Computed values

With r2SCAN, we obtain for Cs₂LiIrI₆ (Fm3̄m) a density of 5.32 g/cm³, an energy above competing phases of 76 meV/atom and a cohesive energy of 2.77 eV/atom.
Calculations on SrI₂ (Pnma) with HSE06 yield a calculated least direct gap of 4.86 eV.
Calculations on CoNiSi₄ (R3̄m) with r2SCAN yield a calculated band gap of 0.0 eV.
Calculations on RhSn (P6/mmm) with r2SCAN yield a volume of 19 Å³/atom. In experiments on RhSn (P213), the volume is 16.90 Å³/atom (diffraction).
With PBEsol, we obtain for RbRuHgAs (P4/nmm) a net moment of 0.0 μB/atom.
Calculations on Ti₂Si (I4/mcm) with r2SCAN yield an energy of formation of -0.7 eV/atom.
Calculations on Hg₃BeF₄ (I4̄) with optB86b-vdW yield a net moment of 0.0 μB/atom.
With r2SCAN, we obtain for Ca₃Pt (P6₃22) a net moment of 0.0 μB/atom.